Formula, Space group, System, Method, Remark, Magnetic moment [μB/atom], expt.
ErCoAgB2, I-4m2, -, PBEsol+SOC, -, 0.50, -
Mg3MnZn2O6, P3m1, P3m1 order with 25% unlike pairs, GGA-PBE, not the ground state, 0.41, -
trigonal VSi₅C₆, P3m1, (0001)-layered antiferromagnetic order, GGA-PBEsol, -, 0.00, -
trigonal CuZn₅O₆, P3m1, -, WC, -, 0.00, -
CeAgCuGe2, I-4m2, "+1% biaxial strain in the (001) plane, other dimensions held", GGA-PBEsol, -, 0.15, -
orthorhombic CrVO4, Cmcm, -, r²SCAN, not the ground state, 0.50, -
ReRu, Pm-3m, -, LDA, -, 0.00, -
tetragonal CoPtCu, I4mm, fixed CoNiCu cell, GGA-PBE, -, 0.60, -
rhombohedral ordered Ta₀.₂₅Nb₀.₇₅Co₂, R3m, "+2% (0001) biaxial strain, out-of-plane dimension fixed", GGA-PBE, -, 0.20, -
cubic GdB₆, Pm3̄m, -, r²SCAN, -, 0.99, -
KTi2TaO6, P4mm, -, AM05, not the ground state, 0.14, -
ilmenite TiNiO₃, R3̄, -, GGA-PBE, -, 0.40, "saturation moment per atom 0.446 μB (in a saturating field, 1.5 K, pulsed-field magnetisation)"
L12 PtNi₃, -, under 6 GPa, GGA-PBEsol, -, 0.61, "PtNi3 (Cu3Au type (L1_2), ordered, Pm-3m) at ambient pressure: saturation moment per atom 0.38 μB (annealed, ordered; extrapolated to 0 K)"
tetragonal FeS, I4̄m2, -, GGA-PBE, -, 0.00, -
FeCoNiAl, P4mm, +3% shear strain between [100] and [001], GGA-PBEsol, -, 1.09, -
rhombohedral Fe₅Ni₃Pt₂, R3̄m, -, r²SCAN, -, 1.87, -
spinel ZnCr₂S₄, Fd3̄m, -1% axial strain in the [001] direction, GGA-PBE, -, 0.86, "unstrained ZnCr2S4 (Fd-3m): saturation moment per atom 0.8571 μB (single crystal, in a saturating field, 1.5 K, pulsed-field magnetisation)"
alpha-Fe₂O₃, R3̄c, -, r²SCAN, -, 0.00, "saturation moment per atom 0.002 μB (α (hematite), in a saturating field, along perpendicular to [111], weak ferromagnetic moment of canted antiferromagnet)"
Cr3Fe3Sn2, P-6m2, +2% uniaxial strain along [0001], revTPSS, -, 0.92, -
high-temperature hexagonal CsCuCl₃, -, under 3 GPa, r²SCAN+rVV10, -, 0.20, -
tetragonal La₂FeAlO₆, P4/mmm, -, LDA, -, 0.23, -
rhombohedral DyAlO₃, R3̄c, -, GGA-PBEsol, -, 1.00, -
tetragonal NbZrCrN₃, I4mm, "+1% (001) biaxial strain, out-of-plane dimension fixed", GGA-PBE, -, 0.00, -
tetragonal ordered Fe₂As₀.₅P₀.₅, P4mm, ε_biax = -1.2% in the (001) plane, TPSS, -, 0.00, -